triclinic tungsten(VI) oxide (P-1) | r2SCAN+rVV10 | modulus of rigidity: 39 GPa | tensile modulus: 91 GPa
MgZnSnIrSbO8 (P2), (100) surface | DFT-r2SCAN | surface energy: 0.61 J/m^2
Cs4Li3MgSbTe3 (P21/m) | HSE06+D3 | total magnetic moment per atom: 0.00 Bohr magnetons per atom
Li2Pt2In(0001) slab (R-3m) | PET-MAD, on structures that it relaxed and DFT didn't (remark: on (0001), C next to Pt, O to In and Li) | CO2 dissociation barrier from the adsorbed state, with energies and relaxed structures from a machine-learned interatomic potential: 1.00 eV | energy of the CO2 dissociation transition state, optimised and evaluated with a machine-learned interatomic potential: -0.78 eV | CO2 dissociation final-state energy E_FS (adjacent fragments, ML potential energies and geometries): -1.73 eV
Gd2MoO6 (I4_1/acd) | DFT-r2SCAN | modulus of rigidity: 49 GPa | tensile modulus: 130 GPa
TaNiPt2 (Pmmn), neutral Ni vacancy | DFT-r2SCAN | vacancy-induced Δμ_tot: 0.00 Bohr magnetons
Rh2GeAs (Pmn21) | DFT-r2SCAN | heat of formation: -0.60 eV per atom
YNb27V26C54 (P-3m1) | DFT-PBEsol | heat of formation: -0.51 eV per atom
ZnIn2SnSb4 (I-42m) | r2SCAN+rVV10 | mass density: 5.68 g/cc | energy above the convex hull of competing phases: 6 meV atom⁻¹ | cohesion energy: 2.82 eV per atom
Hg13Se2 (C2/m) | DFT-r2SCAN | heat of formation: 0.00 eV per atom
tungsten dioxide (WO2) (Pbcn) | DFT-r2SCAN | volume per atom: 10.9 Å³ per atom [expt.: WO2 (P21/c): volume = 11.09 Å³/atom (diffraction)]
KSH (P21/m) | HSEsol | calculated energy band gap: 4.36 eV
ordered Ge0.5Si0.5O2 (P3_121) | DFT-r2SCAN (remark: with most of the surface rearranged) | elongation of the Wulff shape: 1 | Wulff shape flatness: 1.1 | Wulff-averaged surface energy: 1.02 J/m^2 | energy of formation of a 5 nm nanocrystal: -2.255 eV per atom
Si39BC39As (P1) | DFT-r2SCAN | heat of formation: -0.26 eV per atom
Y2Pd (Pnma) | DFT-PBEsol | mass density: 6.43 g/cc | energy above the convex hull of competing phases: -4 meV atom⁻¹ | total density of states (TDOS) at E_F: 1.11 per eV per atom
TaRuSi (Pnma) | DFT-r2SCAN | √⟨v_F²⟩: 2.92 10⁵ m/s | plasma energy along the a direction: 2.51 eV | b-axis plasma energy ħω_p: 3.00 eV | intraband plasma frequency for c-axis polarisation: 3.80 eV